Simulation summary

According to DFT (r2SCAN), ScAuGe (F-43m) has a formation energy of -0.78 eV per atom.
According to DFT (r2SCAN), SrNb$_2$O$_4$ (Pbcm) has a formation energy of -2.89 eV per atom.
At the DFT (r2SCAN) level, LiLaSn$_2$ (P2$_1$/m) shows a formation energy of -0.72 eV per atom.
At the DFT (r2SCAN) level, ThSn$_4$Sb$_5$ (R-3m) shows a formation energy of -0.13 eV per atom.
At the DFT (r2SCAN) level, KLa$_2$CuS$_4$ (Cmcm) shows a formation energy of -1.96 eV per atom.
At the r2SCAN+D4 level, TiNI (P4$_2$/nmc) shows a formation energy of -1.35 eV per atom.
At the DFT (r2SCAN) level, Ta8Ni8GeSi7 (Pm) shows a formation energy of -0.46 eV per atom.
At the hybrid DFT (HSE06) level, ordered SnSe$_{0.5}$S$_{0.5}$ (Pmc2$_1$) shows a formation energy of -0.43 eV per atom.
At the DFT (r2SCAN) level, K$_5$InB$_6$O$_{12}$ (C2) shows a formation energy of -2.36 eV per atom.
At the r2SCAN+rVV10 level, LuIrC (P4/mmm) shows a formation energy of -0.57 eV per atom.
According to DFT (PBE), ScAu$_2$ (I4/mmm) has a formation energy of -0.83 eV per atom. Experiment gives it a formation enthalpy of -250.2 kJ/mol, or -0.8644 eV/atom (high-temperature direct synthesis calorimetry).
At the DFT (r2SCAN) level, Ti$_2$SiAs$_3$ (P-4m2) shows a formation energy of -0.67 eV per atom.
At the DFT (r2SCAN) level, Ca$_3$CoGaO$_6$ (R-3c) shows a formation energy of -2.56 eV per atom.
According to r2SCAN+rVV10, K$_2$HgTiO$_4$ (Amm2) has a formation energy of -2.02 eV per atom.
According to DFT (r2SCAN), K$_2$PtH$_6$ (Fm-3m) has a formation energy of -0.48 eV per atom.
According to r2SCAN+rVV10, BiSbI$_2$ (C2/m) has a formation energy of -0.31 eV per atom.